Simulation summary

Within LAK, AlB2-type yttrium diboride is found to have a cell volume per atom of 12.3 A^3/atom. As measured, it has a volume of 12.12 Å³/atom (diffraction).
Within PBE+D3, a sheet of GaP is found to have a computed electronic band gap of 1.11 eV.
ordered Mg0.5Cd0.25Zn0.25S (R-3m, no. 166) was studied in DFT-PBEsol, where its cell volume per atom equals 17.6 A^3/atom.
Within MACE-MPA-0 (machine-learned potential), magnesium titanate (P4mm, no. 99) is found to have a ΔEf of -2.89 eV per atom. Experiment gives MgTiO3 (R-3) a formation enthalpy of -1570 kJ/mol (298 K, Kubaschewski's thermochemical tables).
Within LAK, HfSi6Ta2 (C222, no. 21) (remark: doubtful: it includes the strain energy of another functional's geometry) is found to have a ΔEf of -0.36 eV per atom.
Within PBE+D3, Be3Cd4SeTe6 (Cm, no. 8) is found to have a cell volume per atom of 28.0 A^3/atom.
Y2ScGaN4 (R-3m) was studied in DFT-r2SCAN, where its ΔEf equals -1.49 eV per atom.
Bi2Cd2O7 (Fd-3m, no. 227) was studied in DFT-PBEsol, where its density of electronic states g(E) within roughly 0.4 eV on either side of the Fermi level equals 0.106 states/eV per atom.
Within DFT-PBE, TaW (Imma, no. 74) is found to have a ΔEf of -0.10 eV per atom.
Within PET-OMAD-S (machine-learned potential), C4MoTa2V (R-3m, no. 166) is found to have a B0 of 307 GPa.
Au (Fm-3m) was studied in DFT-PBEsol, where its polycrystalline transverse sound velocity equals 1.127 km/s and its Debye temperature from elastic constants equals 148.5 K. Experiment gives it a transverse speed of sound of 1200 m/s, or 1.2 km/s (293 K, hard drawn) and a Debye temperature of 170 K (3-layer polytype, calorimetric, Debye curve fitted where Cm = half of 3R).
Co7Cu (P4/mmm, no. 123) was studied in vdW-DF-C09 (remark: doubtful: it includes the strain energy of another functional's geometry), where its ΔEf equals 0.08 eV per atom.
Cd3Se2SnTe2 (Pm, no. 6) (on the lattice of SnGe3Se2Te2) was studied in rev-vdW-DF2, where its computed electronic band gap equals 0.00 eV.
CsCl-type RhTi was studied in DFT-PBE (remark: doubtful: the cell is unstable against strain in DFT), where its elastic modulus C11 equals 146.9 GPa, its elastic modulus C12 equals 207.1 GPa and its elastic modulus C44 equals 59.43 GPa.
ilmenite-type MnGeO3 (R-3) (at 10 GPa) was studied in DFT-r2SCAN, where its a equals 4.953 Å, its c-axis length equals 14.04 Å, its density ρ equals 5.863 g/cc, its average nearest-neighbour interatomic distance equals 1.893 Å, its shortest center-to-vertex distance in the Mn coordination polyhedron equals 2.049 Å and its maximum distance from Mn to its first-shell neighbors equals 2.267 Å. Experiment gives MnGeO3 (ilmenite, R-3) a = 5.013 Å (high-pressure phase). Experiment gives MnGeO3 (orthopyroxene, Pbca) at ambient pressure a density of 4.777 g/cm³ (calculated from lattice constants, X-ray diffraction).
Hf3O8Si (Immm, no. 71) (Imm2 order) was studied in DFT-PBE, where its cell volume per atom equals 11.6 A^3/atom.